{"compound": "Bi3SbSeS2Te3", "space_group": "Cm, monoclinic", "method": "PBE+D3(BJ)", "formation energy [eV per atom]": -0.27}
{"compound": "NaC", "space_group": "Immm, orthorhombic", "method": "PET-MAD-S 1.6 (machine-learned potential)", "volume [Å³ per atom]": 17.9, "experiment": "volume 18.05 Å³/atom (diffraction)"}
{"compound": "AuNiSn", "system": "(001) film, about 12 Å thick, with In for the outermost Sn", "method": "AM05", "work function [eV]": 3.94}
{"compound": "Zn4Se3S", "space_group": "P-43m, cubic", "method": "PET-OMat-S (machine-learned potential)", "volume [Å³ per atom]": 22.7}
{"compound": "MoWGe4(110) surface", "space_group": "Cmme, orthorhombic", "system": "thickness t = 6.1 Å", "method": "PBEsol", "density of states within about 0.2 eV of the Fermi level [states/eV per atom]": 0.424}
{"compound": "PdPtGeSi(100) surface", "space_group": "Pmn21, orthorhombic", "system": "thickness t = 7.2 Å", "method": "LDA", "remark": "doubtful: it includes the strain energy of another functional's geometry", "surface energy [J/m²]": 1.55}
{"compound": "Ge7Si5", "space_group": "P3m1", "system": "neutral Ge vacancy (site 5 of 7), 48-atom cell, Si-rich", "method": "WC", "remark": "doubtful: it includes the strain energy of another functional's geometry", "formation energy [eV]": 2.15}
{"compound": "delta-MoN", "space_group": "P63mc", "system": "Ti substituting for Mo (site 1 of 2), 1 in 16", "method": "PBE", "remark": "doubtful: it includes the strain energy of another functional's geometry", "substitution energy [eV]": -2.25}
{"compound": "NbLaBa2O6", "space_group": "C2/m, monoclinic", "method": "PBEsol", "lattice constant a [Å]": 10.43, "lattice constant b [Å]": 6.040, "lattice constant c [Å]": 6.132}
{"compound": "Zr3HfO8", "space_group": "Amm2, orthorhombic", "system": "neutral Hf_Zr defect (site 1 of 2), calculated in a cell of 24 atoms", "method": "LAK", "theoretical widest gap near the Fermi level [eV]": 4.867, "theoretical gap between filled and empty levels [eV]": 4.867}
{"compound": "Sr2N", "space_group": "R-3m", "system": "(11-20) surface, 9.5 Å film", "method": "PBEsol", "work function [eV]": 2.28}
{"compound": "SnSrO3", "space_group": "Imma, orthorhombic", "system": "neutral V_Sn defect, vs. pure elements, 30 atoms/cell", "method": "PBEsol", "formation energy [eV]": 11.21}
{"compound": "Ru2B3(10-10) surface", "space_group": "P63/mmc, hexagonal", "system": "thickness t = 7.5 Å", "method": "r²SCAN+D3(BJ)-ATM", "work function [eV]": 5.03}
{"compound": "L12 FeNi3(111) surface", "system": "thickness t = 6.1 Å", "method": "vdW-DF-cx", "remark": "doubtful: it includes the strain energy of another functional's geometry", "surface energy [J/m²]": 2.86}
{"compound": "SnZn2O4(010) surface", "space_group": "Pbam, orthorhombic", "system": "thickness t = 9.7 Å", "method": "PBE", "electron affinity [eV]": 4.85, "experiment": "SnZn2O4 (Fd-3m): electron affinity 4.33 eV"}
{"compound": "Fe", "space_group": "Fm-3m", "system": "(111) surface, 9.8 Å film", "method": "PBE", "remark": "doubtful", "work function [eV]": 5.17, "experiment": "Fe (Im-3m): work function 4.81 eV ((111) face)"}